DFT results

With PBEsol, we obtain for rhombohedral InScGa$_2$O$_6$ [R3, No. 146] (-3% equibiaxial strain in (0001)) a mean atomic volume of 10.5 A^3/atom.
With PBE, we obtain for trigonal Zn$_2$CdS$_3$ [P3m1, No. 156] (-1.5% strain applied along the [11-20] axis) a mean atomic volume of 21.9 A^3/atom.
Calculations on wurtzite MgTe with SevenNet-0+D3(BJ) (machine-learned potential) yield a mean atomic volume of 33.0 A^3/atom. Measurements on it find a volume of 33.00 Å³/atom (diffraction).
With MEAM (force field), we obtain for fcc Ca [Fm-3m] (at 2 GPa) a mean atomic volume of 39.8 A^3/atom. Measurements on Ca (Fm-3m) at ambient pressure find a volume of 43.93 Å³/atom (298 K, diffraction).